Simulation summary

SbAsV₂O₈ (space group P1, #1), lattice parameters set to SbAsTa₂O₈ values / PBEsol / mean nearest-neighbour (NN) spacing 1.800 Å / average V-site bond length (6 nearest neighbors) 1.947 Å
NbNi₄ (space group I4/m, #87) / PBEsol / formation enthalpy -0.23 eV per atom
InGaO3 (space group R32), +1% biaxial strain in the (0001) plane / PBEsol / me* 0.17 m_0
SnSi3O8 (space group Immm), -1% biaxial strain in the (001) plane / SevenNet-l3i5 (machine-learned potential) / strain energy per atom 4.282 meV/atom / average in-plane stress (tensile positive) -7.682 GPa
As3SbSeTe5 (space group Cm) / PET-OMAD-S (machine-learned potential) (remark: without LO-TO splitting) / highest optical phonon frequency at Γ 188 cm⁻¹
MoVTe₄ (space group P6̄m2, #187), under biaxial strain of +1.5% in the (0001) plane / rev-vdW-DF2 / lattice parameter a 3.612 Å / cell length c 13.60 Å / density 7.101 g/cc / mean nearest-neighbour (NN) spacing 2.727 Å / minimum first-shell distance around Te 2.708 Å / maximum first-shell bond length around tellurium 2.745 Å
ordered Mg₀.₅Zn₀.₅O (space group R3̄m, #166), shear strain of +1.2% between the [112̄0] and [11̄00] directions / rigid-ion Morse (force field) / strain energy per atom 0.450 meV/atom / τ 1.292 GPa
ScTeCl, sheet / LDA (remark: without LO-TO splitting) / highest optical phonon frequency at Γ 454 cm⁻¹
ScGaN2 (space group R-3m) / PBE / static dielectric constant ε0 52.9
NbWS2Se2 (space group P3m1), -1.6% biaxial strain in the (0001) plane / GFN1-xTB (tight binding) / V/N 16.8 Å³ per atom
wurtzite CdSe (space group P63mc) / r²SCAN / θD from the mean sound velocity 179.6 K; vs measured: Debye temperature 180 K
actinium(III) chloride (AcCl₃) (space group P6₃/m, #176) / HSE06 / calculated band gap 6.38 eV
Al2PAs (space group R3m) / SCAN / me* 0.32 m_0
BeZnS₂ (space group R3m, #160) / AM05 / calculated band gap 2.83 eV
GaBP₂ (space group P3m1, #156) / LDA / C33 325.3 GPa / C44 69.90 GPa
MnFeNi₂ (space group Imm2, #44) / MEAM (force field) / V/N 11.6 Å³ per atom
2H-aluminium nitride, under biaxial strain of -0.5% in the (0001) plane / PET-MAD-S 1.6 (machine-learned potential) / strain energy per atom 0.731 meV/atom / average in-plane stress (tensile positive) -2.276 GPa
YScGaN₃ (space group Imm2, #44), (001) in-plane biaxial strain of +3%, no out-of-plane cell relaxation / PBEsol (remark: doubtful) / me* 0.36 m_0
Sn2GeC (space group P-4m2), +2% biaxial strain in the (001) plane / PET-OMat-S (machine-learned potential) / strain energy per atom 5.959 meV/atom / average in-plane stress (tensile positive) 2.106 GPa
InGa4P2Sb3 (space group R3m) / PW91 (remark: doubtful: it includes the strain energy of another functional's geometry) / formation enthalpy -0.19 eV per atom
ordered In₀.₁₂₅Ga₀.₃₇₅Al₀.₅N (space group Cm, #8), uniaxial strain ε = +1% along [001] / r²SCAN / maximum first-shell bond length around nitrogen 2.132 Å / mean lateral strain ε_lat -0.251 %
MoWP2Cl2 (space group P-6m2) / rVV10 / electronic DOS in a window of about ±0.2 eV centered on the Fermi energy 0.727 states/eV per atom
ordered Hf₀.₇₅Ti₀.₂₅O₂ (space group P4̄3m, #215) / revPBE / calculated band gap 3.49 eV
TaPtGe (space group P4/nmm, #129) / LAK / V/N 17.7 Å³ per atom
NbOsO4 (space group Cmmm), +1% uniaxial strain along [100] / PBE / V/N 11.5 Å³ per atom
W₂MoSi₆ (space group C222, #21), under biaxial strain of -0.75% in the (001) plane / PBEsol / calculated band gap 0.00 eV
CuZnSSe (space group P3m1, #156) / PBEsol / electronic DOS in a window of about ±0.2 eV centered on the Fermi energy 0.480 states/eV per atom / mean magnitude of the group velocity on the Fermi surface 3.905 10⁵ m/s
orthorhombic platinum monosilicide (space group Pnma, #62), under 1.5 GPa / PBEsol / lattice parameter a 5.570 Å / lattice parameter b 3.598 Å / cell length c 5.900 Å / density 12.54 g/cc / mean nearest-neighbour (NN) spacing 2.420 Å / average Pt-site bond length (10 nearest neighbors) 2.659 Å; vs measured: PtSi (orthorhombic, Pnma) at ambient pressure: density 12.4 g/cm³ (298 K); PtSi (Pnma): a = 5.595, b = 3.603, c = 5.932 Å (diffraction, on the paper's own axes)
PdCoSi₄ (space group R3̄m, #166), under 16 GPa / PBE / electronic DOS in a window of about ±0.4 eV centered on the Fermi energy 0.209 states/eV per atom
ordered Sn₀.₅Si₀.₅C (space group P6₃mc, #186), uniaxial strain ε = -1.5% along [0001] / WC (remark: doubtful: it includes the strain energy of another functional's geometry) / strain energy per atom 3.291 meV/atom
Li2TaNbAs2Cl2 (space group P-6m2) / r2SCAN+D3(BJ)+SOC / electronic DOS in a window of about ±0.4 eV centered on the Fermi energy 0.559 states/eV per atom
Ag (space group Fm-3m) / PBE / K0 92 GPa; vs measured: bulk modulus 103 GPa (fcc, polycrystal)